Calculated properties

| Formula | Space group | System | Method | Remark | Result | expt. |
|---|---|---|---|---|---|---|
| ZrPt2Ni | P4/mmm | - | DFT (LDA) | - | average DOS within approximately ±0.2 eV of the Fermi level 0.264 states/eV per atom; average Fermi velocity 2.689 10⁵ m/s | - |
| Zn3Cd3SeTe5 | P3m1 | - | DFT-PBEsol | - | formation energy from the elements -0.38 eV/atom | - |
| SnGeSTe | R3m | +0.8% (0001) biaxial strain | DFT-PBEsol | - | theoretical E<sub>g</sub> (direct) 0.178 eV | - |
| LiCaScF<sub>6</sub> | P3 | - | PET-MAD-S 1.6 (machine-learned potential) | without LO-TO splitting | top zone-centre optical mode 466 cm-1 | - |
| wurtzite InSb | P6<sub>3</sub>mc | +1.5% [0001] uniaxial strain | DFT (r2SCAN) | - | a 4.611 Å; lattice parameter c 7.724 Å; density ρ 5.525 g/cm^3; average nearest-neighbor distance 2.841 Å; smallest first-neighbour distance of antimony 2.841 Å; first-shell Sb bond distance (max.) 2.868 Å | InSb (P63mc): a = 4.571, c = 7.522 Å (nanostructure, X-ray diffraction); unstrained InSb (cubic -43m, F-43m): density 5770 kg/m³, or 5.77 g/cm³ |
| Ti<sub>5</sub>WZn<sub>2</sub> | I4/mmm | - | hybrid DFT (HSE06) | - | atomic volume 16.1 Å3/atom | - |
| BaAg<sub>3</sub>Pb | Fmm2 | - | optB88-vdW | - | average DOS within approximately ±0.4 eV of the Fermi level 0.464 states/eV per atom | - |
| MgLaAgSiGe | C2221 | - | HISS+SOC | - | average DOS within approximately ±0.4 eV of the Fermi level 0.326 states/eV per atom; enthalpy of mixing ΔH<sub>mix</sub> from the I-4m2 end members MgLaAgSi<sub>2</sub> and MgLaAgGe<sub>2</sub> 2.930 meV per atom | - |